First-principles data

Ir₃In₅Be₄S₁₆ [P1̄] by r²SCANh -> average volume per atom 18.8 Å^3/atom
RhTlF₃ [Pm3̄m] by r2SCAN -> average volume per atom 15.3 Å^3/atom
BaTeF₈ [I4̄] by r2SCAN -> average volume per atom 17.1 Å^3/atom
SnInK [Pnma] by r2SCAN -> average volume per atom 31.4 Å^3/atom
Mo₃Be₂N₄ [P3̄m1] by PBE -> average volume per atom 8.9 Å^3/atom
Ni₃Si₂P₂ [C2/m] by PBE -> average volume per atom 13.0 Å^3/atom
CsCrCl4 [C2/c] by PBE -> average volume per atom 39.2 Å^3/atom
κ-NiMo₄Hf₉ by r2SCAN -> average volume per atom 19.5 Å^3/atom
CuVF8 [P21212] by r²SCAN+U -> average volume per atom 11.7 Å^3/atom
Be₃NiFe₂ [P6₃/mmc] by r2SCAN -> average volume per atom 9.3 Å^3/atom
Cu₂OsTa₃Si₃ [Amm2] by PBE -> average volume per atom 14.5 Å^3/atom
K2LiAlF6 [P-3m1] by r2SCAN -> average volume per atom 12.2 Å^3/atom [experiment: volume 12.52 Å³/atom (diffraction)]
Be₇B₂Se₁₀ [C2] by r2SCAN -> average volume per atom 17.1 Å^3/atom
Al₂RbI₇ [I4₁] by PBE -> average volume per atom 92.0 Å^3/atom
V₃P₃N₈ [R3̄m], NSP calculation by PBE -> average volume per atom 8.8 Å^3/atom
CuNa₂F₆ [P4₂/mnm] by r2SCAN -> average volume per atom 13.0 Å^3/atom
Hf₃Te₄S [P3̄m1] by r²SCAN+rVV10 -> average volume per atom 26.8 Å^3/atom
CH₃O₂N₃S [P1̄] by r²SCAN+D4 -> average volume per atom 11.2 Å^3/atom [experiment: volume 11.45 Å³/atom (120 K, diffraction)]
PdTa₂Si [I4/mcm] by PBE -> average volume per atom 16.2 Å^3/atom
CoReW₂ [Cmcm] by r2SCAN -> average volume per atom 14.5 Å^3/atom
ordered K₁.₅Li₀.₅PdO₃ [C2/m], NSP calculation by PBE -> average volume per atom 12.9 Å^3/atom
vacancy-ordered double perovskite PtCs₂Br₆ [Fm3̄m] by HSEsol -> average volume per atom 33.6 Å^3/atom
HfBr₃ [P6₃/mcm] by r²SCAN+rVV10 -> average volume per atom 29.8 Å^3/atom
Pd₃Co [P6₃/mmc] by r2SCAN -> average volume per atom 14.2 Å^3/atom